epsilon-Ti2N (space group P42/mnm, no. 136) / SCAN / volume 12.3 Å³ per atom; vs experimental value: volume = 12.37 Å³/atom (diffraction)
HfVN2 (space group P-6m2) / r²SCAN / volume 10.1 Å³ per atom
TiWGe2 (space group Pmm2) / r²SCAN / volume 15.6 Å³ per atom
CoAgCu2 (space group R3m, no. 160) / GGA-PBEsol / volume 12.6 Å³ per atom
Mg2Zn3SeTe4 (space group Imm2, no. 44) / DFT-LDA / volume 27.9 Å³ per atom
HfTaC2 (space group P4/mmm, no. 123) / GGA-PBEsol / volume 11.5 Å³ per atom
TaIrCo2 (space group P4/mmm, no. 123) / PET-MAD-S 1.6 (machine-learned potential) / volume 12.9 Å³ per atom
WTeSe6 (space group R-3, no. 148) / PET-OMAD-S (machine-learned potential) / volume 23.8 Å³ per atom